Computed values

r2SCAN+D3(BJ) predicts that 3R-tantalum carbosulfide has a mass per unit volume of 9.199 g/cm3, a ⟨d_NN⟩ of 2.328 Å, an a-axis lattice constant of 3.273 Å, a c-axis lattice parameter of 25.56 Å and a mean distance d_avg of the 3 nearest atoms from the S site of 2.478 Å. In the lab, it shows a = 3.276, c = 25.62 Å (3-layer polytype, powder). r²SCAN predicts that Rb2CdF2Cl2 (I4/mmm) has an ε_s of 6. HSE06+D3(BJ) gives Hf2Zr2Se4STe3 (Pm) a DOS near E_F (about ±0.4 eV) of 0.110 states/eV per atom. HSE gives BaSrCa2Au4Zn4 (C2/m) an atomic volume of 25 Å^3/atom. GGA-PBEsol predicts that antifluorite magnesium silicide ((111) in-plane biaxial strain of +1%) has an atomic volume of 21 Å^3/atom. Measurements on unstrained Mg2Si (Fm-3m) find a volume of 21.22 Å³/atom (diffraction). r²SCAN gives CaIn2Zn2 (Fmmm) an a-axis lattice constant of 6.210 Å, a length of lattice vector b of 6.197 Å, a c-axis lattice parameter of 11.62 Å, a mass per unit volume of 5.950 g/cm3, a ⟨d_NN⟩ of 2.733 Å and a mean bond length at the In site for 8-fold coordination of 2.941 Å. vdW-DF3-opt1 predicts that Mg3Hf3Ir3In2Ga (Imm2) (remark: doubtful) has an orientationally averaged effective hole mass (harmonic average) of 0.569 m_e. vdW-DF2 gives CaScZn4 (Pmmm) ((001) in-plane biaxial strain of -2%) a DOS near E_F (about ±0.2 eV) of 0.645 states/eV per atom, an elastic strain energy of 5.759 meV atom⁻¹ and an average in-plane stress (tensile positive) of -2.147 GPa. GFN1-xTB (tight binding) predicts that AlB3PNAs2 (Cm) has a G_H of 79.33 GPa, a Young's modulus E in the Hill approximation of 199.2 GPa, a highest Γ-point phonon frequency of the simulation cell of 708.6 cm^-1, a Poisson's ratio (Hill) of 0.255, an empirical Vickers hardness estimate of 11.98 GPa and an isotropic aggregate V_P of 7.600 km/s. GGA-PBEsol predicts that nickel digermanide (Pnnm) (remark: without LO-TO splitting) has a highest-frequency Γ mode without LO–TO splitting of 278 cm^-1. GGA-PBEsol gives TiRuAl2 (P4/mmm) (remark: without LO-TO splitting) a highest-frequency Γ mode without LO–TO splitting of 357 cm^-1. HSE gives MgCaTe2 (P4/mmm) an atomic volume of 29 Å^3/atom. HSE gives WMoRu4Rh2 (Amm2) a computed energy gap of 0.0 eV. revTPSS predicts that Sr2AgGa (Fm-3m) has an atomic volume of 29 Å^3/atom. GGA-PBEsol gives Ta2W3Mo2 (R-3m) an atomic volume of 16 Å^3/atom. GGA-PBEsol gives Hg2OTe (Cm) a ΔE_f of -0.1 eV/atom. r²SCAN predicts that GaAl5SbAs5 (P3m1) has an orientationally averaged effective hole mass (harmonic average) of 0.289 m_e. HSE gives CaPtAs (P-6m2) (remark: doubtful: it includes the strain energy of another functional's geometry) a ΔE_f of -1.1 eV/atom. HISS gives InAlS2 (Cm) a computed energy gap of 1.5 eV. r2SCAN+SOC gives MgPt2Al (I4/mmm) a ΔE_f of -1.0 eV/atom. HSE predicts that LiPtAl2 (Fm-3m) has a DOS near E_F (about ±0.2 eV) of 0.207 states/eV per atom and an average band velocity magnitude at E_F of 11.54 10⁵ m/s. LDA predicts that AgCuBi2S2Te2 (C2) has a ΔE_f of -0.1 eV/atom. HSE12 gives BaAgAu2Ga (I-4m2) a computed energy gap of 0.0 eV. HISS predicts that Co2HfSi2 (I4/mmm) ((110) in-plane biaxial strain of -1%) (remark: without LO-TO splitting) has a highest-frequency Γ mode without LO–TO splitting of 562 cm^-1.